Simulation summary

With r2SCAN meta-GGA, we obtain for SrMgZnSi₂ (P4/nmm) a density of states within about 0.4 eV of the Fermi level of 0.189 states/eV per atom and an energy relative to the I-4m2 order of -11.01 meV/atom. Calculations on MgNi₂Te₃ (P6₃22) (+0.8% equibiaxial strain in (0001)) with HISS yield a density of states within about 0.4 eV of the Fermi level of 0.386 states/eV per atom, an energy relative to the unstrained cell of 0.923 meV/atom and a mean in-plane stress, positive in tension of 0.945 GPa. With GGA-PBEsol, we obtain for Sr₃Fe₂O₄Cl₂ (I4/mmm) a density of states within about 0.4 eV of the Fermi level of 0.376 states/eV per atom, a spin polarisation near the Fermi level of -67.89 % and a largest spin moment on one atom of 2.815 μB. Experimentally, it has an ordered moment of 2.82 μB (for Fe). With r2SCAN meta-GGA, we obtain for ZrV₂WN₂ (I4̄m2) a density of states within about 0.4 eV of the Fermi level of 0.474 states/eV per atom and an energy relative to the P4mm order of -91.63 meV/atom. Calculations on CaCu₂O₃ (Pmmn) (+3% [100] uniaxial strain, lateral dimensions fixed) with HISS yield a density of states within about 0.4 eV of the Fermi level of 0.197 states/eV per atom, an energy relative to the unstrained cell of 7.694 meV/atom and a uniaxial stress, positive in tension of 6.504 GPa. Calculations on Zr₃Sb (I4̄) with GGA-PBEsol yield a density of states within about 0.4 eV of the Fermi level of 0.886 states/eV per atom. With r2SCAN-L, we obtain for Sn₇C₇Si₂ (P3m1) a density of states within about 0.4 eV of the Fermi level of 0.230 states/eV per atom. Calculations on Nb₂SSeTe₂ (P3m1) (ordered P3m1 structure with 0% unlike-atom pairs) with r2SCAN meta-GGA yield a density of states within about 0.4 eV of the Fermi level of 0.727 states/eV per atom. With r2SCAN meta-GGA, we obtain for cubic SrMn₇O₁₂ (-2% equibiaxial strain in (001)) (remark: doubtful: two programs disagree under PBEsol) a density of states within about 0.4 eV of the Fermi level of 0.148 states/eV per atom. Calculations on CoCu (P-3m1) with PBEsol+SOC yield a density of states within about 0.4 eV of the Fermi level of 1.016 states/eV per atom, a largest spin moment on one atom of 1.676 μB and a largest orbital moment on one atom, in size of 0.119 μB. Calculations on Zr2MnIr2CuAl2 (P-4m2) (P-4m2 order with 100% unlike pairs) with MS-PBEl yield a density of states within about 0.4 eV of the Fermi level of 0.455 states/eV per atom. With GGA-PBEsol, we obtain for CaLaPt₂Ni₆B₂ (P6/mmm) (-2% equibiaxial strain in (0001)) a density of states within about 0.4 eV of the Fermi level of 0.429 states/eV per atom, an energy relative to the unstrained cell of 11.14 meV/atom and a mean in-plane stress, positive in tension of -6.914 GPa. With r2SCAN meta-GGA, we obtain for Pd₂CuSn (Pmmm) (P = 4 GPa) a density of states within about 0.4 eV of the Fermi level of 0.433 states/eV per atom and an enthalpy relative to the P4/mmm structure of 28.89 meV/atom. Calculations on UPt₂In (I4/mmm) (+2% equibiaxial strain in (001)) with GGA-PBEsol yield a density of states within about 0.4 eV of the Fermi level of 1.676 states/eV per atom, a largest spin moment on one atom of 1.484 μB, an energy relative to the unstrained cell of 8.772 meV/atom and a mean in-plane stress, positive in tension of 3.582 GPa. With LAK, we obtain for Ti₃W₃Al₂C₄ (P3m1) (-0.8% uniaxial strain parallel to [0001]) a density of states within about 0.4 eV of the Fermi level of 0.362 states/eV per atom. Calculations on Ru4FeAl3 (P4/mmm) with MS-PBEl yield a density of states within about 0.4 eV of the Fermi level of 0.565 states/eV per atom and a largest spin moment on one atom of 2.335 μB.